According to GGA-PBEsol, β-pyrochlore CsOs$_{2}$O$_{6}$ has a spin moment of Os of 0.00 μB.
At the HSEsol level, NaOsO$_{3}$ in Pnma, No. 62 shows a spin moment of Os of 1.18 μB. Experiment gives NaOsO3 (Pnma) an ordered moment of 1 μB (for Os, by neutrons and x-rays).
According to vdW-DF3-opt2, hexagonal Laves phase LaOs$_{2}$ has a spin moment of Os of 0.00 μB.
At the vdW-DF-cx level, MgZn2-type ScOs$_{2}$ shows a spin moment of Os of 0.00 μB.
According to PBE0, C14 YOs$_{2}$ has a spin moment of Os of 0.00 μB.
At the rev-vdW-DF2 level, OsO$_{2}$ (osmium dioxide) in P4$_{2}$/mnm, No. 136 shows a spin moment of Os of 0.00 μB.